Crystal & Space group & Case & Theory & Result & experimental value \\
\hline
CuGaCl$_{4}$ & P$\bar{4}$2c, #112 & - & hybrid DFT (HSE06) & calculated smallest valence-to-conduction band separation at the same k-point 3.83 eV; density 2.81 g/cc; signed distance to the hull of all other phases (positive above) -43 meV atom⁻¹ & - \\
MoFe$_{2}$B$_{4}$ & Immm, #71 & - & DFT (r2SCAN) & density 7.11 g/cc; signed distance to the hull of all other phases (positive above) 30 meV atom⁻¹; cohesive energy 5.99 eV per atom; total DOS at the Fermi energy 0.31 per eV per atom & - \\
BaIn$_{2}$ & Imma, #74 & - & DFT (PBEsol) & density 6.52 g/cc; total DOS at the Fermi energy 0.21 per eV per atom & - \\
TlMnCl$_{4}$ & R$\bar{3}$, #148 & - & r2SCAN+U+rVV10 & volume 26.2 Å³/atom & - \\
Fe$_{2}$VO$_{4}$ & Imma, #74 & - & r2SCAN+U+rVV10 & formation energy from the elements -1.95 eV per atom & - \\
NiMnF6 & R-3 & transition: Curie & r2SCAN+U fit to orders & Curie–Weiss temperature Θ$_{CW}$ from exchange parameters fitted to magnetic orderings 60 K; magnon bandwidth W from a fit to the energies of magnetic configurations 27 meV; magnon stiffness by total-energy mapping analysis 26 meV Å² & Curie-Weiss temperature = 44 K (LiSbF6 type) \\
KZnSb & P213 & - & DFT (r2SCAN) & volume 31.7 Å³/atom & KZnSb (P63/mmc): volume = 31.24 Å³/atom (diffraction) \\
Gd$_{6}$ZnAl$_{3}$ & Cmm2, #35 & - & DFT (PBE) & magnetic moment 4.69 μB per atom & - \\
MgMn2N2 & C2/m & - & r2SCAN+rVV10 & formation energy from the elements -0.76 eV per atom & - \\
ordered Cs$_{0.5}$Rb$_{0.5}$Au & P4/mmm, #123 & - & DFT (PBE) & magnetic moment 0.00 μB per atom & - \\
HfGeS3 & Pnma & - & hybrid DFT (HSE06) & calculated band gap E$_{g}$ 1.69 eV & - \\
Ti$_{2}$VBN$_{2}$ & Cmcm, #63 & treated as non-magnetic & DFT (PBE) & volume 9.5 Å³/atom & - \\